DFT results

[ωB97M-V/SMD//B3LYP-D4] Si–N bond-breaking step in wet etching of silicon nitride by aqueous OH⁻ (Si(OH)-NH at one corner of a Si₄(NH)₆ cage cluster, H at the others), 3 further explicit waters, etchant at 1 mol/L, associative path (remark: this method missed its lab check; ωB97M-V's Si-N barriers are far below those from measured etch rates): contribution of the gas-phase electronic energy to Δ‡G at T = 25 °C = 51.4 kJ mol⁻¹, continuum solvation component of the Gibbs free energy barrier at 25 °C = 9.8 kJ mol⁻¹, ZPE contribution to ΔG‡ at 25 °C = -3.4 kJ mol⁻¹, thermal enthalpy component of the free energy barrier at 25 °C = -1.2 kJ mol⁻¹, −TΔS contribution to ΔG‡ at 25 °C = 2.5 kJ mol⁻¹
[r²SCAN] amorphous In-Ga-Zn-O (In:Ga:Zn = 1:3:6), O atom (bonded to 2 In and 2 Zn; 2.76 Å from the defect) at an O vacancy holding one H (charge -1; as H on metal; the missing O was bonded to 1 In and 2 Zn; nearest metals Zn at 1.8 Å, In at 2.1 Å, Zn at 2.8 Å, Zn at 2.8 Å and Zn at 3.0 Å) (remark: such values missed their lab check; a learned potential made the glass; it may ionize in a larger cell; metals trap two of the electrons, and in HSE06 such forms are almost never as stable as charge +1): nuclear quadrupole coupling constant C_Q of ¹⁷O = -2.11 MHz, asymmetry ηQ of the quadrupole coupling tensor = 0.75
[PBEsol on HSE06 geometries] diamond cubic Si (Fd-3m), interstitial Sc, charge +1, spin 1, about C3v symmetry, nucleus: Sc with 10 Si at 2.50 to 2.82 Å, part of the defect and with the most spin (remark: the ground state is unsure): Voronoi spin population of the atom = 0.367 electrons
[rev-vdW-DF2] BF3 adsorbed on Ir(211): r_max(F–B), adsorbate-internal bonds = 1.33 angstrom
[r²SCAN-D4/SMD//B3LYP-D4] aqueous oxidation of the Si-Si bond of SiF-Si at a corner of a ten-atom cage cut from silicon and capped with H, as on a (111) face (a cluster model of silicon) by HO2⁻, 3 further explicit waters, etchant at 1 mol/L, multistep oxidation (remark: this method missed its lab check; no saddle was found, so a constrained structure stands in for it): free energy of the second transition state (Si–Si bond breaking) with respect to the isolated reactants at 25 °C = 19.6 kJ mol⁻¹
[ωB97M-V with measured sublimation enthalpies] the reaction Rh(acac)(CO)2(g) + 1/2 SiH4(g) → Rh(s) + 1/2 SiH3OC(CH3)(CHC(CH3)(O))(g) + 2 CHCOH(g) + 1/2 CO2(g), acac: acetylacetonate (remark: this method missed its lab check): ΔHr at 298 K = 4.06 eV
[ωB97M-V/C-PCM//B3LYP-D4] the aqueous reaction HCl + GaCl2(AsH2)(H2O) → AsH3 + GaCl3(H2O), undissociated molecules at 1 mol/L in pure water, no explicit solvent (remark: checked against only a few measurements): Gibbs free energy change for the reaction at 25 °C = -52.5 kJ mol⁻¹
[r²SCAN+rVV10] methylated amorphous SiO2 (a model of SiOCH), with 2.8 Si-CH3 and 1.4 OH per nm², reaction O-H* + Hf(MeCp)2Me2 → O-Hf(MeCp)2Me* + CH4 (Hf(MeCp)2Me2 = dimethylbis(methylcyclopentadienyl)hafnium), 1.45 nm² cell (remark: not checked against measurements; one patch of a glass that a learned potential made; the slab may have a lower form): energy of the adsorbed products relative to the separated reactants = -2.78 eV, reaction energy to the fully separated products, referenced to the separated reactants = -2.62 eV, desorption energy E_des of the gas-phase product = 0.15 eV
[PBE0-D3(BJ)/SMD//B3LYP-D4] oxidation of the Si–Ge bond in Si(OSiH₃)(GeH₃)₂-GeH₃ (a cluster model of SiGe beneath its native oxide) by HO₂⁻ in aqueous solution, 3 further explicit waters, etchant at 1 mol/L, multistep oxidation (remark: this method missed its lab check; no saddle was found, so a constrained structure stands in for it; in ωB97M-V/SMD it lies below a neighboring minimum, so is no barrier from that side): ΔG_TS1 relative to the sum of the isolated reactants (Si–O bond making, T = 25 °C) = 28.7 kJ mol⁻¹
[HSE] monoclinic hafnia (P2₁/c), P incorporated on the O sublattice (P(O)), on the O site with 3 Hf neighbours at a mean 2.08 Å, net spin 0 μB at charge +5 and 1 μB at charge +4, in a metastable form at charge +4 (remark: it has rearranged away from the named sites; one charge is never the lowest (negative U); such values missed their lab check): free-to-bound emission linewidth at 0 K (electron capture in charge state +5) = 0.45 eV
[HSE06 on r²SCAN+rVV10 geometries] rutile TiO₂ supercell (16 formula units) containing 1 interstitial H plus 1 Sc substituting for Ti, lowest arrangement found, stress-free, space group P1 (remark: not checked against measurements; the rutile cell can't hold a distortion that may lower it): calculated bandgap = 3.5 eV
[ωB97M-V/SMD//B3LYP-D4] aqueous-phase oxidation by peroxyacetic acid of the Si-Si bond in silicon modeled as a SiF₃-SiH₃ cluster, 3 further explicit waters, etchant at 1 mol/L, multistep oxidation (remark: this method missed its lab check): Eel(reactant complex) − Eel(separated reactants) = -31.7 kJ mol⁻¹, TS1 electronic energy relative to infinitely separated reactants (Si-O bond forming, H transferring) = -17.0 kJ mol⁻¹, electronic energy of the intermediate adduct with respect to the isolated reactants = -34.5 kJ mol⁻¹, electronic energy of the second transition state relative to the separated reactants (Si-O forms, Si-Si breaks, O-O breaks and H transfer) = -5.1 kJ/mol, relative electronic energy of the product complex (separated reactants set to zero) = -592.6 kJ mol⁻¹
[r²SCAN] amorphous In-Ga-Zn oxide (In:Ga:Zn = 2:1:1), In atom (bonded to 5 O and 1 H; to 6 O without the defect; 2.11 Å from the defect) at an O vacancy holding one H (charge +1; as H on metal; the missing O was bonded to 2 In, 1 Ga and 1 Zn; nearest metals In at 2.1 Å, Zn at 2.2 Å, In at 2.2 Å, Ga at 2.5 Å and Zn at 3.0 Å) (remark: not checked against measurements; a learned potential made the glass; without the cell's charged background, about 0.2 eV higher per unit of positive charge; with the core hole its sign may differ): In 1s BE shift (initial state only) vs. mean In BE of the defect-free film = 0.01 eV, In 1s binding energy shift in the initial-state approximation, relative to the same atom without the defect = 0.38 eV
[harmonic transition-state theory on optB88-vdW//rev-vdW-DF2] the reaction CH2* + O* → CH* + OH* on Mo(110) (remark: the same calculation in rev-vdW-DF2 missed its lab check on barriers): common logarithm of the rate constant of the forward reaction in s⁻¹ per site, at 200 °C and unit coverages = 0.8, common logarithm of the rate constant of the forward reaction in s⁻¹ per site, at 300 °C and unit coverages = 2.9, common logarithm of the rate constant of the forward reaction in s⁻¹ per site, at 400 °C and unit coverages = 4.3, log₁₀(k_−1/s⁻¹), reverse step, per site with θ = 1 for each reacting adsorbate, T = 300 °C = 6.8
[r²SCAN] 2H-aluminum nitride, B–H defect pair (B(Al)–Hᵢ), in its lowest form at each charge (remark: not checked against measurements): relaxation volume at charge +1, Fermi level at the top of the valence band = -3.0 Å³, relaxation volume ΔV_rel of the +1 charge state, Fermi energy at the conduction band edge = 3.7 Å³, ∂E^f/∂ε_biax, (001) plane, tensile ε > 0, q = +1, EF = VBM = 117 meV/%, strain derivative of the defect formation energy for uniaxial stress along [100] (tensile strain positive), charge state +1, EF at the VBM, minimum over defect orientations = 1 meV/%, max. dE_f/dε over orientations (uniaxial stress ∥ [100], tensile ε > 0, q = +1, EF = E_VBM) = 124 meV/%
[HSE06 ΔSCF on r²SCAN+rVV10 geometries] a-Al₂O₃ (7.2 F/nm²), surface Al atom (bonded to F and 3 O; 1.6 Å below the adsorbate-free surface's top heavy atom) beside intact adsorbed AlEt3, coverage 0.90 per nm² (remark: its lab check passed, but had no case like this; one small patch, and a learned potential made the glass; the surface is metastable, as it has a lower form; partly dissociated, with a bond stretched by over 18%; a bond of the surface opens): Al 2p3/2 relative binding energy (substrate line set to zero) = -0.06 eV
[LDA on rescaled PBEsol geometries] NiAl (Pm-3m), (320) surface, unreconstructed, vicinal to (110), lowest-energy edge termination in PBEsol at midway chemical potentials, whose least coordinated atom is Al with 8 neighbours, with 0.5 more Al atoms per period than the crystal and its terraces would have (remark: not checked against measurements): work function Φ = 4.6 eV; vs experimental value: NiAl (Pm-3m): work function 4.8 eV (single crystal, (110) face)
[r²SCAN] titanium disilicide (TiSi₂) (Fddd), V_Si–Br complex, Br next to 5 Ti and 9 Si: lowest of the three local vibrational mode energies of Br (host atoms fixed) = 22 meV, intermediate ħω of the three localized Br modes in a rigid host lattice = 23 meV, energy of the highest of the three local vibrational modes of Br in a frozen host lattice = 25 meV
[HSE06 (partly with r²SCAN force constants) + T-matrix and Boltzmann transport] ZnInGaO4 (R3m), Be on Zn's site, ordered model, neutral, 1e20 defects/cm³, averaged over directions (remark: the same calculation in r2SCAN missed its lab check; the real, disordered material conducts heat much less well): kL (T = 200 K) = 38.5 W/mK, kL (T = 400 K) = 16.5 W/mK, kL (T = 600 K) = 10.5 W/mK
[r²SCAN+rVV10] a free-standing (101) film of 7 cation layers cut from polar orthorhombic (Pca21) Hf0.5Zr0.5O2, polar axis c, Hf and Zr in alternate planes, bare (remark: not checked against measurements; includes the effect of the field from its faces' net charge): surface excess stress per side of the slab, parallel to the 5.04 Å cell axis (negative if compressive) = -3.05 N/m, surface excess stress per side of the slab, at right angles to the 5.04 Å cell axis (negative if compressive) = 1.99 N/m, excess shear stress per face along the 5.04 Å cell edge (absolute value) = 0.03 N/m
[r²SCAN + SOC + Boltzmann transport with a constant mean free path] NbNiP2 (Pnma), r2SCAN structure, axes b < a < c (remark: not checked against measurements): transverse orbital magnetoresistance Δρ/ρ at Bλ = 100 T nm (averaged over three axes) = 3.4 %, transverse orbital magnetoresistance Δρ/ρ at Bλ = 1000 T nm (averaged over three axes) = 80 %, orbital Δρ∥/ρ0 averaged over three axes at Bℓ = 100 T·nm = 0.75 %, orbital Δρ∥/ρ0 averaged over three axes at Bℓ = 1000 T·nm = 13 %
[harmonic transition-state theory on rev-vdW-DF2] AlHCl₂* -> AlCl₂* + H* on γ-TiAl(110) with Al termination (remark: this method missed its lab check on barriers): lg(k_fwd/s⁻¹) at 200 °C = 12.5, lg(k_fwd/s⁻¹) at 300 °C = 12.6, lg(k_fwd/s⁻¹) at 400 °C = 12.7, log₁₀(k_−1/s⁻¹), reverse step, per site with θ = 1 for each reacting adsorbate, T = 300 °C = 8.1, log10 of the reactive sticking coefficient at 300 °C = 0.0
[r²SCAN] an N dangling bond (backed by two Si) near the interface of Si4O5N2 on Si(001), 4.6 Å into the amorphous Si4O5N2 from interface 2, total charge 0, reaction: N-H + H′2 → N-H′ + HH′ (remark: one path at one site in one model; not checked against measurements): ETS − EFS = 3.07 eV
[transition-state theory on rev-vdW-DF2//r²SCAN+rVV10] bare W(110), reaction HfCp(NMe2)3 → Hf(C5H5)(NMe2)2* + NMe2* (HfCp(NMe2)3 = (cyclopentadienyl)tris(dimethylamido)hafnium) at a full inhibitor layer of octylphosphonic acid (bound by OctPO3H2 → PC8H18O3* + ½ H2; 5.4 per nm²), less one molecule per cell,, 1.48 nm² cell, gas at 10 Pa (remark: not checked against measurements; a surface atom is drawn up, over an unknown barrier; from a constrained structure, not a true saddle; the inhibitors move aside, over an unknown barrier; the reference layer relaxed to a lower form; with estimated vibrations): log10(k/s⁻¹) from the adsorbed state at 250 °C = -82.8